Computed values

* NbO8ScSr4 (space group C2/m): PET-OMAD-S (machine-learned potential) average volume per atom 14.5 Å³/atom
* CuNiPt (space group P3m1): DFT-PBEsol average volume per atom 12.5 Å³/atom
* La2ScTi (space group Pmm2): DFT-PBEsol average volume per atom 26.4 Å³/atom
* Al2CuPd (space group P-3m1): PET-MAD-S 1.6 (machine-learned potential) average volume per atom 15.9 Å³/atom
* Co4Fe5Pd (space group P4/mmm), biaxially strained by +1% in the (001) plane: DFT-PBE average volume per atom 12.0 Å³/atom
* Ti3TaNi2Al6 (space group P2/m): PET-OMat-S (machine-learned potential) average volume per atom 15.0 Å³/atom
* PdS2Te2V (space group P2/m): PET-OMat-S (machine-learned potential) average volume per atom 22.5 Å³/atom
* H2O6TeZr (space group R-3): DFT (r2SCAN) average volume per atom 9.2 Å³/atom
* Be2SbI (space group P3m1): PET-OMat-S+D3(BJ) (machine-learned potential) average volume per atom 23.9 Å³/atom
* TlSe-type In0.5Ga0.5Se (space group I4/mcm), biaxially strained by -1.5% in the (100) plane: DFT-PBE average volume per atom 26.2 Å³/atom
* InSb-I: DFT-PBEsol average volume per atom 34.3 Å³/atom [measured: volume 33.85 Å³/atom (diffraction)]
* SrSc2TiO6 (space group Imm2): rigid-ion Morse (force field) average volume per atom 12.5 Å³/atom
* C3Fe17Ho2 (space group R-3m): DFT-PBE average volume per atom 12.1 Å³/atom
* ordered GaTe0.25Se0.25S0.5 (space group P3m1): PBE+D3(BJ) average volume per atom 24.3 Å³/atom
* CuLa2S6Ti (space group Fm-3m): MACE-MPA-0 (machine-learned potential) average volume per atom 20.9 Å³/atom
* Zr3Al3C5 (space group P63/mmc), -1.5% biaxial strain in the (10-10) plane: DFT-PBEsol average volume per atom 11.8 Å³/atom
* defect chalcopyrite Ga2HgSe4: DFT-PBEsol average volume per atom 25.3 Å³/atom
* MoNbO8V2 (space group Pmmm), biaxially strained by +1.6% in the (001) plane: SevenNet-l3i5 (machine-learned potential) average volume per atom 11.7 Å³/atom
* diaboleite (Cl2CuH4O4Pb2), biaxially strained by -2% in the (001) plane: CHGNet 0.3.0 (machine-learned potential) average volume per atom 15.0 Å³/atom [measured: unstrained Cl2CuH4O4Pb2 (P4mm): volume 14.63 Å³/atom (diffraction)]
* tetragonal Bi2O9SrTa2: PET-OMAD-S (machine-learned potential) average volume per atom 13.3 Å³/atom [measured: volume 13.85 Å³/atom (diffraction)]
* Al2LiPd (space group Fm-3m): optB88-vdW average volume per atom 14.2 Å³/atom [measured: volume 13.81 Å³/atom (diffraction)]
* antiperovskite AlCSc3: PET-MAD-S 1.6 (machine-learned potential) average volume per atom 18.2 Å³/atom
* ordered TiTa0.5Nb0.5W2 (space group P2/m): PET-OMat-S (machine-learned potential) average volume per atom 16.7 Å³/atom
* Co2PdMn (space group P21/m): MACE-MPA-0 (machine-learned potential) average volume per atom 12.7 Å³/atom
* Ge3O8Zr (space group C222), biaxially strained by -1% in the (100) plane: rigid-ion Morse (force field) average volume per atom 11.1 Å³/atom
* ordered NaTa0.5Nb0.5O3 (space group Fm-3m), +1% strain applied along the [110] axis: MACE-MPA-0 (machine-learned potential) average volume per atom 12.8 Å³/atom
* Cu3Au-type MnZn3: TPSS (remark: not the ground state) average volume per atom 13.2 Å³/atom [measured: volume 14.38 Å³/atom (diffraction)]
* CGe (space group P3m1), biaxially strained by -4.5% in the (0001) plane: PBEsol+D3(BJ) average volume per atom 11.0 Å³/atom
* AlBiO6Sc2 (space group R3): DFT (r2SCAN) average volume per atom 11.6 Å³/atom
* ordered Ti0.5Hf0.5O2 (space group F-43m): MACE-MPA-0 (machine-learned potential) average volume per atom 27.7 Å³/atom
* CoCuPd (space group P-3m1), biaxially strained by -0.75% in the (0001) plane: SevenNet-0 (machine-learned potential) average volume per atom 12.9 Å³/atom
* Co3O4Sn (space group P3m1): DFT-PBEsol average volume per atom 12.5 Å³/atom